Calculated properties

Crystal; Symmetry; Case; Functional; Remark; Result; measured
GeIrMg(100) surface; P4/nmm; t_film = 12.2 Å; r²SCAN+rVV10; -; electronic DOS in a window of about ±0.2 eV centered on the Fermi energy 0.463 states/eV per atom; -
CuRh₄(10-11) surface; R-3m; t_film = 9.2 Å; HSE12s; doubtful; electronic DOS in a window of about ±0.2 eV centered on the Fermi energy 0.805 states/eV per atom; -
MgWO4; C2/c; -; HSE06+D3; -; theoretical direct gap Eg,dir 5.537 eV; MgWO4 (wolframite, monoclinic, P2/c): band gap = 4.06 eV
Ge₅Mo₃Si; C2; -; MACE-MPA-0 (machine-learned potential); -; formation energy per atom -0.2 eV per atom; -
F₃In₂; C2/m; -; DFT-HSE06; -; theoretical bandgap energy 1.7 eV; -
Ti2Ru4PtAl3; R3m; -; r²SCAN+SOC; -; electronic DOS in a window of about ±0.4 eV centered on the Fermi energy 0.344 states/eV per atom; -
Ag₂Au₄Pd₅(100) surface; P-1; t_film = 4.8 Å; DFT-HSE06; doubtful: it includes the strain energy of another functional's geometry; E_surf 1.5 J/m²; -
Cu₂EuGa₂; P4/nmm; -; DFT-PBEsol; -; net spin moment 1.4 μ_B/atom; -
V8Mo; I4/mmm; (101) surface, 8.5 Å film; N12; -; electronic DOS in a window of about ±0.2 eV centered on the Fermi energy 1.512 states/eV per atom; -
C₈Hf₃NbTa₄; P2/m; neutral Ta vacancy (site 1 of 3), 32-atom supercell, elemental reference states; SevenNet-l3i5 (machine-learned potential); -; energy of formation 5.7 eV; -
SeSi₃Te₃Y₈; R-3m; neutral Se self-interstitial, 30-atom supercell, elemental reference states; DFT-PBEsol; -; energy of formation -4.7 eV; -
CaLaYAg; P4mm; (110) surface, 7.7 Å film; optB88-vdW; doubtful: it includes the strain energy of another functional's geometry; E_surf 0.8 J/m²; -
Hf3Ru2Ir; P4/mmm; neutral Ru-on-Ir antisite, 24-atom cell, from the pure elements; DFT-PBEsol; -; energy of formation 0.2 eV; -
Cd₃Se₃TeZn; Pmm2; neutral Cd vacancy (site 3 of 3), 32-site supercell; DFT (LDA); doubtful; "total magnetization of the cell 0.329 μB; max. atomic spin moment ms 0.048 μB"; -
AlF₉V₂; P-3m1; -; WC; -; "theoretical largest gap near EF 0.970 eV; theoretical HOMO-LUMO gap 0.000 eV"; -
AlInPSb; P3m1; neutral P on the Sb site, 36-atom supercell, elemental reference states; DFT-HSE06; doubtful: it includes the strain energy of another functional's geometry; energy of formation -0.8 eV; -
Ni6GeTe2; I4mm; (100) surface, 3.7 Å film; DFT-PBEsol; -; E_surf 1.4 J/m²; -
Ag7Al; Pmmm; -; DFT-r2SCAN; -; electronic DOS in a window of about ±0.4 eV centered on the Fermi energy 0.258 states/eV per atom; -
AsIn₆P₄Sb; P3m1; neutral Sb on the In site (site 5 of 6), 36-site supercell; DFT-r2SCAN; -; "mean outward displacement of first-shell atoms from the defect site 0.137 Å; largest host-atom relaxation distance 0.178 Å"; -
Al₂Pt₅Y(100) surface; I4/mmm; t_film = 6.1 Å; MACE-MPA-0 (machine-learned potential); -; E_surf 1.5 J/m²; -
MoTe₂; -; two-dimensional crystal; DFT-HSE06; -; "theoretical largest gap near EF 1.533 eV; theoretical HOMO-LUMO gap 1.533 eV"; -
AlCr(010) surface; Pnma; t_film = 4.1 Å; PBEsol+SOC; -; "max. atomic spin moment ms 0.276 μB; largest orbital moment magnitude on any atom 0.005 μB"; -
TiSe; P-6m2; (11-20) surface, 6.7 Å film; DFT-HSE06; doubtful: it includes the strain energy of another functional's geometry; E_surf 1.2 J/m²; -
F₆IrK; -; (11-20) thin film, roughly 8 angstroms thick, using the ordered phase's crystallographic axes, outermost fluorine atoms replaced by chlorine; DFT-PBEsol; doubtful; net spin moment 0.2 μ_B/atom; -
FeCo2Pt5Ni2; P4/mmm; Cu substituting for Co, 25% Cu; rev-vdW-DF2; -; "electronic DOS in a window of about ±0.4 eV centered on the Fermi energy 1.274 states/eV per atom; spin polarisation near the Fermi level -43.16 %; total magnetization of the cell 17.55 μB; max. atomic spin moment ms 2.893 μB"; -
In₃PSb₂(11-20) surface; P-3m1; t_film = 4.0 Å; DFT-PBEsol; -; workfunction 4.3 eV; -
PtAlO4; I41md; -; HSE03+SOC; -; electronic DOS in a window of about ±0.4 eV centered on the Fermi energy 0.327 states/eV per atom; -
Cd4SSe3; C2/m; neutral H interstitial, 32-atom cell; DFT-PBEsol; doubtful: it relaxed to a cell whose proportions differ from the given one's by over 8%; electronic DOS in a window of about ±0.4 eV centered on the Fermi energy 0.080 states/eV per atom; -
C₃NbTa₂W; R3m; -; vdW-DF-C09; -; electronic DOS in a window of about ±0.4 eV centered on the Fermi energy 0.379 states/eV per atom; -
AlN₄ScY₂; C2/m; Sr at the Y position, site fraction 1/8; r²SCAN+rVV10+SOC; doubtful: it includes the strain energy of another functional's geometry; energy of substitution 3.9 eV; -
Sc3Pd12Sb; P4/mmm; neutral Pd vacancy (site 1 of 5), 32-atom cell, from the pure elements; GAM; doubtful: it includes the strain energy of another functional's geometry; energy of formation 2.1 eV; -
Br₆Li₂Pd; P-31m; two-dimensional crystal, number of layers: 3; rVV10; -; energy of cleavage 0.3 J/m²; -